Formula; Space group; Case; Theory; V/N [Å^3/atom]; experiment
Pt2NbTa; C2/m; +0.8% equibiaxial strain in (001); PET-MAD-S 1.6 (machine-learned potential); 16; -
Al3Rh4W; P4/mmm; -; PET-OMat-S (machine-learned potential); 14; -
KN3; R-3m; -; r2SCAN meta-GGA; 20; KN3 (I4/mcm): volume 16.62 Å³/atom (diffraction)
InAlN2; P-4m2; -; N12; 13; -
SrIr2As2; I4/mmm; -; AM05; 20; -
CdCaSi; P4/nmm; -; r²SCAN+D3(BJ); 23; -
Pt2Rh; Immm; -; PET-OMat-S (machine-learned potential); 15; -
Fr4Au4Se3S; Imm2; -; DFT (PBEsol); 36; -
GaGe2Sb; I-42d; -; DFT-LDA; 25; -
AgSeO3; P21/m; +3% equibiaxial strain in (001); r²SCAN+D4; 13; -
PtKO6I; P312; +1.5% equibiaxial strain in (11-20); DFT-LDA; 15; -
4H-tin disulfide; -; -; SCAN+rVV10; 23; -
Ba2CaSeO6; Fm-3m; -; HSE06 hybrid DFT; 14; -
cubic rhenium trioxide; -; +1.5% [111] uniaxial strain; MACE-MPA-0 (machine-learned potential); 14; unstrained ReO3 (Pm-3m): volume 13.02 Å³/atom (diffraction)
WRuCo4Si4; Cmmm; -; DFT-LDA; 12; -
CdP4; P21/c; -; PET-OMAD-S (machine-learned potential); 20; volume 20.67 Å³/atom (diffraction)